formula & space group & system & method & remark & result & measured \\
\hline
cubic Zr$_{3}$SiC & Pm-3m, No. 221 & - & r²SCAN & - & Poisson's ratio (Hill average) 0.425; longitudinal speed of sound in a polycrystal 5.520 km/s; transverse speed of sound in a polycrystal 1.998 km/s; elastic Debye temperature 258.6 K & - \\
triclinic InRbBr$_{6}$ & P1, No. 1 & - & r²SCAN & - & volume 40.7 Å³ per atom & - \\
trigonal Si$_{5}$C & P3m1, No. 156 & at 6 GPa & LDA & - & volume 15.5 Å³ per atom & - \\
triclinic TlRbCs$_{3}$Br$_{5}$ & P1, No. 1 & - & PBEsol & - & density 4.199 g/cm³; mean distance to the nearest neighbour 3.360 Å; lattice constant a 7.059 Å; lattice constant b 8.540 Å; lattice constant c 8.572 Å; mean distance from Cs to its 6 nearest neighbours 3.555 Å & - \\
tetragonal ordered Mg$_{0.25}$Cd$_{0.5}$Zn$_{0.25}$Te & P-42m, No. 111 & - & PBEsol & - & energy of formation -0.49 eV per atom & - \\
half-Heusler IrTiSb & - & -2.4% uniaxial strain along [110] & DD-RSH-CAM & - & calculated band gap 1.42 eV & unstrained IrTiSb (F-43m): optical gap = 2.4 eV (diffuse reflectance) \\
trigonal ZnCoPb$_{2}$O$_{2}$Se$_{2}$ & P3m1, No. 156 & - & LDA & not the ground state & net moment 0.35 μB per atom & - \\
monoclinic InGeS$_{3}$ & C2/m, No. 12 & -3% biaxial strain in the (001) plane & rVV10 & doubtful: this method may have relaxed the cell to another structure than the given one & energy relative to the unstrained cell 6.213 meV/atom; mean in-plane stress, positive in tension -0.928 GPa & - \\
tetragonal GaHfCo$_{2}$ & P4/mmm, No. 123 & +1.5% biaxial strain in the (001) plane & MACE-MPA-0 (machine-learned potential) & - & energy relative to the unstrained cell 3.415 meV/atom; mean in-plane stress, positive in tension 2.641 GPa & - \\
Pt2FePd5 & I4/mmm & - & TPSS & - & density of states within about 0.4 eV of the Fermi level 1.228 states/eV per atom; spin polarisation near the Fermi level -26.37 %; largest spin moment on one atom 3.341 μB & - \\
rhombohedral ordered Hg$_{0.5}$Cd$_{0.5}$Se & R3m, No. 160 & - & PET-OMat-S (machine-learned potential) & - & volume 30.4 Å³ per atom & - \\
Zr4PdAu & P4/mmm & - & r²SCAN & - & energy of formation -0.48 eV per atom & - \\
rhombohedral Cu$_{2}$MgBa & R-3m, No. 166 & - & HSE12s & - & volume 26.1 Å³ per atom & - \\
rhombohedral NbKCl$_{6}$ & R-3, No. 148 & at 8 GPa & GAM & without LO-TO splitting & top optical phonon 387 cm⁻¹ & - \\
orthorhombic ordered Ga$_{0.25}$In$_{0.75}$Sb$_{0.75}$As$_{0.25}$ & Pmm2, No. 25 & - & LDA & - & lowest optical phonon at the zone centre (negative if imaginary) 34.02 cm⁻¹ & - \\
InAl3Sb2As2 & Cm & +1.6% biaxial strain in the (010) plane & PBEsol & without LO-TO splitting & top optical phonon 337 cm⁻¹ & - \\